{"compound": "Cd4 S2 Se1 Te1", "space_group": "#6", "method": "PET-OMAD-S (machine-learned potential)", "remark": "without LO-TO splitting", "maximum zone-center phonon frequency (no LO-TO splitting) [cm⁻¹]": 267}
{"compound": "K2PdCl4", "space_group": "P4/mmm", "system": "-0.75% biaxial strain in the (001) plane", "method": "PET-OMAD-S+D3(BJ) (machine-learned potential)", "remark": "without LO-TO splitting", "maximum zone-center phonon frequency (no LO-TO splitting) [cm⁻¹]": 338, "expt.": "unstrained K2PdCl4 (P4/mmm): highest zone-centre phonon 332 cm⁻¹ (powder, far-infrared spectrum)"}
{"compound": "Cd6 S2 Se1 Te3", "space_group": "#157", "method": "PBE+D3(BJ)", "remark": "without LO-TO splitting", "maximum zone-center phonon frequency (no LO-TO splitting) [cm⁻¹]": 262}
{"compound": "Pd2GeSi", "space_group": "P4/mmm", "method": "MACE-MPA-0 (machine-learned potential)", "remark": "doubtful: it relaxed to a cell whose proportions differ from the given one's by over 8%; without LO-TO splitting", "maximum zone-center phonon frequency (no LO-TO splitting) [cm⁻¹]": 277}
{"compound": "rutile germanium(IV) oxide", "space_group": "#136", "system": "+0.8% (001) biaxial strain", "method": "DFT-PBE", "remark": "without LO-TO splitting", "maximum zone-center phonon frequency (no LO-TO splitting) [cm⁻¹]": 773, "expt.": "unstrained GeO2 (rutile, P42/mnm): highest zone-centre phonon 870 cm⁻¹ (single crystal, B2g, Raman)"}
{"compound": "In3 Na5 O4", "space_group": "#65", "method": "MACE-MPA-0 (machine-learned potential)", "remark": "without LO-TO splitting", "maximum zone-center phonon frequency (no LO-TO splitting) [cm⁻¹]": 387}
{"compound": "Re1 W2", "space_group": "#69", "method": "PET-MAD-S 1.6 (machine-learned potential)", "remark": "without LO-TO splitting", "maximum zone-center phonon frequency (no LO-TO splitting) [cm⁻¹]": 178}
{"compound": "NaCl-type scandium monoselenide", "method": "DFT-PBE", "remark": "without LO-TO splitting", "maximum zone-center phonon frequency (no LO-TO splitting) [cm⁻¹]": 228}
{"compound": "γ-indium(II) selenide", "space_group": "#160", "system": "-2% [0001] uniaxial strain", "method": "PBE+D3(BJ)", "remark": "without LO-TO splitting", "maximum zone-center phonon frequency (no LO-TO splitting) [cm⁻¹]": 222, "expt.": "unstrained InSe (gamma (layered), R3m): highest zone-centre phonon 227 cm⁻¹ (Raman)"}
{"compound": "Hg2 Mg2 Se3 Te1", "space_group": "#6", "method": "MACE-MPA-0 (machine-learned potential)", "remark": "without LO-TO splitting", "maximum zone-center phonon frequency (no LO-TO splitting) [cm⁻¹]": 237}
{"compound": "CaF2-type nickel disilicide", "system": "shear strain of +2.25% between the [001] and [110] directions", "method": "DFT-PBE", "remark": "without LO-TO splitting", "maximum zone-center phonon frequency (no LO-TO splitting) [cm⁻¹]": 321}
{"compound": "CaPbF4", "space_group": "R-3m", "method": "PET-MAD-S 1.6 (machine-learned potential)", "remark": "without LO-TO splitting", "maximum zone-center phonon frequency (no LO-TO splitting) [cm⁻¹]": 323}
{"compound": "CaF2", "space_group": "Fm-3m", "system": "+1.5% uniaxial strain along [110], other dimensions held", "method": "PBE+D3(BJ)", "remark": "without LO-TO splitting", "maximum zone-center phonon frequency (no LO-TO splitting) [cm⁻¹]": 317, "expt.": "unstrained CaF2 (fluorite, Fm-3m): highest zone-centre phonon 323 cm⁻¹ (single crystal, 300 K, Raman spectroscopy)"}
{"compound": "Au1 Ge1 Li2", "space_group": "#216", "method": "DFT-PBEsol", "remark": "without LO-TO splitting", "maximum zone-center phonon frequency (no LO-TO splitting) [cm⁻¹]": 384}
{"compound": "Ca1 Cl1 F1", "space_group": "#129", "system": "+0.75% (001) biaxial strain", "method": "DFT (LDA)", "remark": "without LO-TO splitting", "maximum zone-center phonon frequency (no LO-TO splitting) [cm⁻¹]": 353}
{"compound": "In2Ga2AlP5", "space_group": "R3m", "method": "PET-OMat-S (machine-learned potential)", "remark": "without LO-TO splitting", "maximum zone-center phonon frequency (no LO-TO splitting) [cm⁻¹]": 430}
{"compound": "ZnSiN2 (zinc silicon nitride)", "space_group": "#187", "method": "DFT (LDA)", "remark": "without LO-TO splitting", "maximum zone-center phonon frequency (no LO-TO splitting) [cm⁻¹]": 741}
{"compound": "rock-salt titanium(III) nitride", "space_group": "#225", "system": "+0.75% (001) biaxial strain", "method": "MEAM (force field)", "remark": "without LO-TO splitting", "maximum zone-center phonon frequency (no LO-TO splitting) [cm⁻¹]": 492}
{"compound": "Ta2NiS5 (tantalum nickel sulfide)", "space_group": "#63", "method": "PBE+D3(BJ)", "remark": "without LO-TO splitting", "maximum zone-center phonon frequency (no LO-TO splitting) [cm⁻¹]": 398, "expt.": "highest zone-centre phonon 393 cm⁻¹ (the highest Raman-active mode, by Raman scattering, on a single crystal)"}
{"compound": "carrollite (copper cobalt sulfide)", "system": "at 10 GPa", "method": "DFT-PBEsol", "remark": "without LO-TO splitting", "maximum zone-center phonon frequency (no LO-TO splitting) [cm⁻¹]": 459}
{"compound": "C (carbon)", "system": "two-dimensional (2D) nanosheet, in-plane uniaxial ε = +2%, ⊥ shortest lattice translation, other dimensions kept constant", "method": "non-SCC DFTB+LJ (tight binding)", "remark": "doubtful: the k-mesh, or the interpolation on it, may be too coarse; without LO-TO splitting", "maximum zone-center phonon frequency (no LO-TO splitting) [cm⁻¹]": 1681}
{"compound": "NaPF6 (sodium hexafluorophosphate)", "space_group": "#225", "method": "DFT-PBEsol", "remark": "without LO-TO splitting", "maximum zone-center phonon frequency (no LO-TO splitting) [cm⁻¹]": 810}
{"compound": "Hf1 Nb2 Si4 W1", "space_group": "#6", "method": "PET-OMat-S (machine-learned potential)", "remark": "without LO-TO splitting", "maximum zone-center phonon frequency (no LO-TO splitting) [cm⁻¹]": 425}
{"compound": "Co3PtSi4", "space_group": "R3", "method": "GFN1-xTB (tight binding)", "remark": "without LO-TO splitting", "maximum zone-center phonon frequency (no LO-TO splitting) [cm⁻¹]": 391}
{"compound": "N5 Ti3 Zr2", "space_group": "#12", "method": "PET-OMAD-S (machine-learned potential)", "remark": "without LO-TO splitting", "maximum zone-center phonon frequency (no LO-TO splitting) [cm⁻¹]": 613}
{"compound": "F1 Ga1 H1", "space_group": "#216", "system": "at 12 GPa", "method": "MACE-MPA-0 (machine-learned potential)", "remark": "without LO-TO splitting", "maximum zone-center phonon frequency (no LO-TO splitting) [cm⁻¹]": 543}
{"compound": "S5 Se1 W3", "space_group": "#8", "system": "+3% (001) biaxial strain", "method": "r²SCAN+D3(BJ)-ATM", "remark": "without LO-TO splitting", "maximum zone-center phonon frequency (no LO-TO splitting) [cm⁻¹]": 417}
{"compound": "cubic zinc monoselenide", "method": "PET-OMat-S+D3(BJ) (machine-learned potential)", "remark": "without LO-TO splitting", "maximum zone-center phonon frequency (no LO-TO splitting) [cm⁻¹]": 209, "expt.": "highest zone-centre phonon 205 cm⁻¹ (zinc blende, powder, 300 K, Raman scattering)"}
{"compound": "Sr2AlNbO6 (strontium aluminum niobate)", "space_group": "#123", "method": "PET-OMat-S (machine-learned potential)", "remark": "without LO-TO splitting", "maximum zone-center phonon frequency (no LO-TO splitting) [cm⁻¹]": 753}
{"compound": "Al1 Ga1 N2", "space_group": "#156", "method": "PET-MAD-S 1.6 (machine-learned potential)", "remark": "without LO-TO splitting", "maximum zone-center phonon frequency (no LO-TO splitting) [cm⁻¹]": 778}
{"compound": "SrMgTe2", "space_group": "P4/mmm", "method": "DFT-PBEsol", "remark": "without LO-TO splitting", "maximum zone-center phonon frequency (no LO-TO splitting) [cm⁻¹]": 168}
{"compound": "tetragonal chalcocite (dicopper sulfide)", "system": "under uniaxial strain of +1% in the [110] direction, other dimensions fixed", "method": "DFT-PBEsol", "remark": "without LO-TO splitting", "maximum zone-center phonon frequency (no LO-TO splitting) [cm⁻¹]": 333}